First-principles data

* NiAs-type molybdenum mononitride (space group P63/mmc, hexagonal): GGA-PBEsol mean atomic volume 9.9 A^3/atom [experiment: MoN (P63mc): volume = 10.01 Å³/atom (diffraction)]
* wurtzite gallium(III) antimonide (space group P63mc, hexagonal), -1.5% uniaxial strain along [0001]: GGA-PBE E(ε) − E(0) 2.048 meV per atom, longitudinal stress in uniaxial tension (+) or compression (−) -1.367 GPa
* NaPF6 (space group R-3): DFT-LDA (remark: without LO-TO splitting) highest optical phonon frequency at Γ 832 cm⁻¹
* Al5Zn2Cu3 (space group Cm, monoclinic): PET-OMAD-S (machine-learned potential) mean atomic volume 14.5 A^3/atom
* InBAsSb (space group Pmm2, orthorhombic): PBEsol+D3 electronic density of states near the Fermi level (within about 0.2 eV) 0.477 states/eV per atom, mean Fermi speed 6.344 10⁵ m/s
* Ti2WHfSi4 (space group Pm, monoclinic): PET-OMAD-S (machine-learned potential) (remark: without LO-TO splitting) highest optical phonon frequency at Γ 439 cm⁻¹
* cubic perovskite KSnI3 (space group Pm-3m): r²SCAN (remark: doubtful: the k-mesh, or the interpolation on it, may be too coarse; without LO-TO splitting) highest optical phonon frequency at Γ 33 cm⁻¹
* In2Ag9Au (space group Cmmm, orthorhombic), +3.38% shear strain between [001] and [010]: GGA-PBE average distance from each atom to its closest neighbor 2.929 Å, shortest bond length from Ag to its first coordination sphere 2.909 Å, distance from Ag to its farthest first-shell neighbor 3.045 Å
* Ti3W4ZrSi8 (space group Pm, monoclinic): GGA-PBE E_form -0.37 eV atom⁻¹
* ZrHfCN (space group P3m1, trigonal), +1.2% uniaxial strain along [1-100]: PET-OMat-S (machine-learned potential) mean atomic volume 12.5 A^3/atom
* Hf3ZrO8 (space group C222, orthorhombic), +2% biaxial strain in the (010) plane: GGA-PBE calculated electronic band gap 4.05 eV
* EuTiO3 (space group Pm-3m), on the lattice of LaTiO3: GGA-PBEsol magnetization M 1.37 Bohr magnetons per atom [experiment: unstrained EuTiO3 (perovskite, slightly tetragonal at low temperature, I4/mcm): saturation moment per atom = 1.346 μB (powder, SQUID magnetometry)]
* SnCrF6 (space group R-3, rhombohedral), on the lattice of CuSnF6: DFT-LDA magnetization M 0.39 Bohr magnetons per atom
* CdMgS2 (space group R-3m, rhombohedral), +0.75% biaxial strain in the (0001) plane: GGA-PBE softest optical mode frequency at q = 0 (negative if unstable) 104.5 cm⁻¹, orientationally averaged electronic relative permittivity εr,∞ 6.903, long-wavelength index of refraction (isotropic average) 2.627
* hcp nickel (space group P63/mmc, hexagonal): ADP (force field) (remark: without LO-TO splitting) highest optical phonon frequency at Γ 325 cm⁻¹
* dipotassium nickel tetrafluoride (space group I4/mmm, tetragonal), +3.38% shear strain between [100] and [001]: MS2 magnetization M 0.00 Bohr magnetons per atom
* HfTiCrN3 (space group P3m1, trigonal), -2.4% uniaxial strain along [0001]: SevenNet-l3i5 (machine-learned potential) mean atomic volume 9.9 A^3/atom
* AlPtTa6 (space group P-4m2, tetragonal): GGA-PBEsol electronic density of states near the Fermi level (within about 0.4 eV) 0.881 states/eV per atom
* Cd4CuAs3 (space group P-6m2, hexagonal), at 1.5 GPa: DFT-LDA electronic density of states near the Fermi level (within about 0.2 eV) 0.337 states/eV per atom
* NbSiC2 (space group R3m, rhombohedral): GGA-PBEsol E_form 0.12 eV atom⁻¹
* Al5Cu (space group P-3m1, trigonal), -4.5% uniaxial strain along [0001]: optB86b-vdW longitudinal stress in uniaxial tension (+) or compression (−) -1.144 GPa
* titanium(III) nitride (space group P63/mmc, hexagonal): DFT-LDA electronic density of states near the Fermi level (within about 0.2 eV) 0.345 states/eV per atom
* K2TaBiO6 (space group Amm2): GGA-PBEsol incompressibility 112 GPa
* ScSbO4 (space group P-4m2, tetragonal): GGA-PBEsol E_form -2.20 eV atom⁻¹
* SnGeTi2O8 (space group P3), at 3 GPa: GGA-PBEsol electron band mass 1.48 m_e
* InScN2 (space group P4/mmm, tetragonal): r2SCAN+rVV10 (remark: doubtful) hole eff. mass (directional harmonic avg.) 0.529 m_e
* In6WO12 (space group R-3), +2% uniaxial strain along [11-20]: GGA-PBEsol mean atomic volume 12.3 A^3/atom [experiment: unstrained In6WO12 (R-3): volume = 12.19 Å³/atom (diffraction)]
* trisodium yttrium hexafluoride (space group Fm-3m, cubic): GGA-PBEsol mean atomic volume 16.1 A^3/atom
* Co3GdB2 (space group P6/mmm, hexagonal), -3% uniaxial strain along [0001]: LDA (VWN) magnetization M 1.16 Bohr magnetons per atom [experiment: unstrained Co3GdB2 (P6/mmm): saturation moment per atom = 1.15 μB]
* LaGaO3 (space group Pm-3m), at 4 GPa: GGA-PBEsol (remark: without LO-TO splitting) highest optical phonon frequency at Γ 684 cm⁻¹
* AlGaO3 (space group R32, rhombohedral), R32 order with 12% unlike pairs: LAK (remark: doubtful: it includes the strain energy of another functional's geometry) energy relative to the R-3 ordering 9.263 meV per atom
* TiZrSr2O6 (space group P4/mcc, tetragonal), +2% biaxial strain in the (001) plane: GGA-PBEsol mean atomic volume 13.2 A^3/atom